Benchmark for NaMnF4 (P21/c)

Volume
- experiment: 12.78 Å³/atom (diffraction)
- experiment: 12.81 Å³/atom (diffraction)
- calculated, r2SCAN: 12.79 Å³/atom
- calculated, PBE+U: 13.63 Å³/atom
- calculated, r²SCAN+rVV10: 11.97 Å³/atom
- calculated, r²SCAN+U: 12.84 Å³/atom
- calculated, r²SCAN+U+rVV10: 12.62 Å³/atom
- calculated, MACE-MPA-0 (machine-learned potential): 13.79 Å³/atom
- calculated, PBE: 13.64 Å³/atom
- calculated, PET-OMat-S (machine-learned potential): 13.62 Å³/atom
- calculated, HSE06: 13.14 Å³/atom

Curie-Weiss temperature
- experiment: -19 K (powder, magnetic susceptibility)
- calculated, r²SCAN+U: 40 K